Within PET-OMat-S (machine-learned potential), Cd2Pb3S3Se2 [R3m, No. 160] (remark: without LO-TO splitting) is found to have a highest phonon wavenumber at q = 0 (without LO–TO splitting) of 225 cm-1.

PI3 [P63, No. 173] was studied in rev-vdW-DF2 (remark: without LO-TO splitting), where its highest phonon wavenumber at q = 0 (without LO–TO splitting) equals 282 cm-1.

TaSrSbO6 [F-43m, No. 216] was studied in SevenNet-0+D3(BJ) (machine-learned potential) (remark: without LO-TO splitting), where its highest phonon wavenumber at q = 0 (without LO–TO splitting) equals 911 cm-1.

Within MACE-MPA-0+D3(BJ) (machine-learned potential), SnZnO2 [P4mm, No. 99] (remark: without LO-TO splitting) is found to have a highest phonon wavenumber at q = 0 (without LO–TO splitting) of 532 cm-1.

Within rev-vdW-DF2, HfTe2 [P-3m1, No. 164] (+2% (0001) biaxial strain) (remark: without LO-TO splitting) is found to have a highest phonon wavenumber at q = 0 (without LO–TO splitting) of 173 cm-1.

PtGe [F-43m, No. 216] (constrained to the SnGe lattice) was studied in PET-MAD-S 1.6 (machine-learned potential) (remark: without LO-TO splitting), where its highest phonon wavenumber at q = 0 (without LO–TO splitting) equals 125 cm-1.

Within MACE-MPA-0 (machine-learned potential), Ta2NbN3 [P-6m2] (remark: without LO-TO splitting) is found to have a highest phonon wavenumber at q = 0 (without LO–TO splitting) of 549 cm-1.

TiPbBa2O6 [Fm-3m, No. 225] was studied in MACE-MPA-0 (machine-learned potential) (remark: without LO-TO splitting), where its highest phonon wavenumber at q = 0 (without LO–TO splitting) equals 691 cm-1.

Within DFT-r2SCAN, RuCuAl2 [P4/mmm] (remark: without LO-TO splitting) is found to have a highest phonon wavenumber at q = 0 (without LO–TO splitting) of 362 cm-1.

When unstrained TiO2 (rutile, P42/mnm) is measured, the highest zone-centre phonon is 826 cm⁻¹ (Raman-active B2g mode). Within r²SCAN+D3(BJ)-ATM, TiO2 [I-42d, No. 122] (constrained to the SnO2 lattice) (remark: without LO-TO splitting) is found to have a highest phonon wavenumber at q = 0 (without LO–TO splitting) of 986 cm-1.

Experimentally, SnRb2Cl6 (Fm-3m) has a highest zone-centre phonon of 318 cm⁻¹ (at room temperature, by Raman spectroscopy, on small crystals). vacancy-ordered double perovskite SnRb2Cl6 was studied in DFT-PBE (remark: without LO-TO splitting), where its highest phonon wavenumber at q = 0 (without LO–TO splitting) equals 286 cm-1.

K2MgH4 [I4/mmm] (+2.4% biaxial strain in the (001) plane) was studied in DFT-PBEsol (remark: without LO-TO splitting), where its highest phonon wavenumber at q = 0 (without LO–TO splitting) equals 1082 cm-1.

GeF4 [I4/mmm, No. 139] was studied in PBE+D3(BJ) (remark: without LO-TO splitting), where its highest phonon wavenumber at q = 0 (without LO–TO splitting) equals 761 cm-1.

Within EAM (force field), AgCuAl6 [P4/mmm] (remark: without LO-TO splitting) is found to have a highest phonon wavenumber at q = 0 (without LO–TO splitting) of 286 cm-1.

Within EAM (force field), AgNi [P63/mmc, No. 194] (remark: without LO-TO splitting) is found to have a highest phonon wavenumber at q = 0 (without LO–TO splitting) of 225 cm-1.

When TiSrO3 (cubic perovskite, Pm-3m) is measured, the highest zone-centre phonon is 546 cm⁻¹ (earlier experimental reports). antiferrodistortive TiSrO3 was studied in DFT-PBE (remark: without LO-TO splitting), where its highest phonon wavenumber at q = 0 (without LO–TO splitting) equals 790 cm-1.

In2Ga2SeTe3 [Fmm2] (+2.4% biaxial strain in the (001) plane, other dimensions held) was studied in PET-OMAD-S (machine-learned potential) (remark: without LO-TO splitting), where its highest phonon wavenumber at q = 0 (without LO–TO splitting) equals 229 cm-1.

In the lab, ZnO (P63mc) at ambient pressure shows a highest zone-centre phonon of 551.7 cm⁻¹ (single crystal, 10 K, inelastic neutron scattering). Within DFT (LDA), body-centered tetragonal ZnO (P = 1.5 GPa) (remark: without LO-TO splitting) is found to have a highest phonon wavenumber at q = 0 (without LO–TO splitting) of 626 cm-1.

AlGa3N4 [P3m1, No. 156] was studied in GFN1-xTB (tight binding) (remark: without LO-TO splitting), where its highest phonon wavenumber at q = 0 (without LO–TO splitting) equals 521 cm-1.

Experimentally, Si0.5Ge0.5 (diamond-type random alloy, Fd-3m) has a highest zone-centre phonon of 490 cm⁻¹ (film, 300 K, Raman scattering). wurtzite SiGe [P63mc, No. 186] (+3% (0001) biaxial strain) was studied in revPBE (remark: without LO-TO splitting), where its highest phonon wavenumber at q = 0 (without LO–TO splitting) equals 370 cm-1.

Within DFT-PBEsol, Al7GaP8 [Pm, No. 6] (uniaxial [010] strain of +2%) (remark: without LO-TO splitting) is found to have a highest phonon wavenumber at q = 0 (without LO–TO splitting) of 429 cm-1.

Within PBE+D3(BJ), In2SeS [R3m, No. 160] (-0.75% (0001) biaxial strain) (remark: without LO-TO splitting) is found to have a highest phonon wavenumber at q = 0 (without LO–TO splitting) of 267 cm-1.

AgLi [Pm-3m, No. 221] (constrained to the MgAg lattice) was studied in DFT-PBE (remark: without LO-TO splitting), where its highest phonon wavenumber at q = 0 (without LO–TO splitting) equals 247 cm-1.

Within PET-OMat-S (machine-learned potential), CoFe6 [C2/m, No. 12] (remark: without LO-TO splitting) is found to have a highest phonon wavenumber at q = 0 (without LO–TO splitting) of 300 cm-1.

WAu [Pm-3m] was studied in DFT-r2SCAN (remark: without LO-TO splitting), where its highest phonon wavenumber at q = 0 (without LO–TO splitting) equals 95 cm-1.

Within SevenNet-0 (machine-learned potential), SnCe2SiO8 [I-4m2, No. 119] (-2% (110) biaxial strain) (remark: without LO-TO splitting) is found to have a highest phonon wavenumber at q = 0 (without LO–TO splitting) of 840 cm-1.

LiHNb2O6 [R3, No. 146] was studied in DFT-PBEsol (remark: without LO-TO splitting), where its highest phonon wavenumber at q = 0 (without LO–TO splitting) equals 1231 cm-1.

Within PET-MAD-S 1.6 (machine-learned potential), ZnSn2F6 [Immm, No. 71] (remark: without LO-TO splitting) is found to have a highest phonon wavenumber at q = 0 (without LO–TO splitting) of 441 cm-1.

Bi2CS [Cm, No. 8] was studied in SevenNet-l3i5 (machine-learned potential) (remark: doubtful: this method may have relaxed the cell to another structure than the given one; without LO-TO splitting), where its highest phonon wavenumber at q = 0 (without LO–TO splitting) equals 372 cm-1.

Within PET-OMAD-S (machine-learned potential), SnPb6S7 [R-3, No. 148] (remark: without LO-TO splitting) is found to have a highest phonon wavenumber at q = 0 (without LO–TO splitting) of 206 cm-1.

Within DFT-PBE, a 2D sheet of W2Se3S (biaxial in-plane strain ε = -1%) (remark: without LO-TO splitting) is found to have a highest phonon wavenumber at q = 0 (without LO–TO splitting) of 386 cm-1.

Within DFT-r2SCAN, D022 Al3Mo (remark: without LO-TO splitting) is found to have a highest phonon wavenumber at q = 0 (without LO–TO splitting) of 388 cm-1.